Computed values

Task: estimate the HSE result for lead at the aluminum position (Pb_Al) (site 2 of 2) in Al2AgLiSe4 (space group I-4, no. 82) (1 of 8 replaced) (remark: doubtful: a missing or small moment may come from starting with too little spin, or none).
Answer: calculated widest gap near the Fermi level 1.719 eV and calculated gap between filled and empty levels 0.000 eV

Task: estimate the HSE result for a neutral aluminum interstitial (Al_i) in Al2Ga4PAs5 (space group P1, no. 1) (24-atom host supercell).
Answer: calculated widest gap near the Fermi level 0.621 eV and calculated gap between filled and empty levels 0.000 eV

Task: estimate the DD-PBE0 result for bismuth at the germanium position (Bi_Ge) in orthorhombic MgGeN2 (1 of 8 replaced).
Answer: calculated widest gap near the Fermi level 1.655 eV, calculated gap between filled and empty levels 1.422 eV, net spin moment of the cell 0.999 μB and largest spin moment on one atom 0.216 μB
In experiments on MgGeN2 (Pna21), the band gap is 4.28 eV (film, optical transmittance).

Task: estimate the r2SCAN+SOC result for Cs substituting for K in K2CdO2 (space group Pbcn) (1 in 16).
Answer: calculated widest gap near the Fermi level 1.830 eV and calculated gap between filled and empty levels 1.830 eV

Q: What does HSE give for a neutral tellurium interstitial (Te_i) in Zn4Cd2SeTe5 (space group P3m1, no. 156) (36-atom host supercell)?
A: The calculated widest gap near the Fermi level is 1.202 eV and the calculated gap between filled and empty levels is 1.202 eV.

Task: estimate the MS0 result for the neutral cadmium vacancy (V_Cd) in sodalite-type Al6Cd4O12S (46-atom host supercell).
Answer: calculated widest gap near the Fermi level 2.537 eV and calculated gap between filled and empty levels 0.000 eV

Q: What does r²SCAN give for PtSn4S10 (space group P-3m1, no. 164)?
A: The calculated widest gap near the Fermi level is 1.091 eV and the calculated gap between filled and empty levels is 1.091 eV.

Task: estimate the HSE result for phosphorus at the oxygen position (P_O) (site 7 of 8) in Nb3AgO8 (space group Cm, no. 8) (1 of 24 replaced) (remark: doubtful).
Answer: calculated widest gap near the Fermi level 1.158 eV